Formula & Symmetry & Theory & Result & experiment \\
\hline
CsCl-type NiGa & - & PBE & average volume per atom 12.5 Å3/atom & volume = 12.02 Å³/atom (diffraction) \\
K2PbGeO4 & C2 & PBEsol & average electron effective mass 1.35 m_0 & - \\
AlB7P8 & Imm2 & PBE+D3(BJ) & formation energy per atom 0.19 eV/atom & - \\
cubic RbCdF3 & Pm-3m & r2SCAN+D4 & calculated lowest direct bandgap 5.662 eV & - \\
NiCo$_2$SiGe & P$\bar{6}$m2 & r²SCAN & calculated band gap 0.00 eV & - \\
alpha-tin monoselenide & - & LDA & hole effective mass (harmonic mean over directions) 0.194 m_0 & hole mass = 0.35 m_e (photoemission) \\
Sc3BBi & Pm-3m & MACE-MPA-0 (machine-learned potential) & shear modulus (VRH average) 50.08 GPa; Young's modulus (Voigt–Reuss–Hill average) 119.6 GPa; elastic modulus C$_{11}$ 135.6 GPa; elastic modulus C$_{12}$ 29.99 GPa; elastic modulus C$_{44}$ 48.34 GPa; VRH Poisson's ratio 0.194 & - \\
Rb2ThF6 & P-62m & LDA & formation energy per atom -3.85 eV/atom & - \\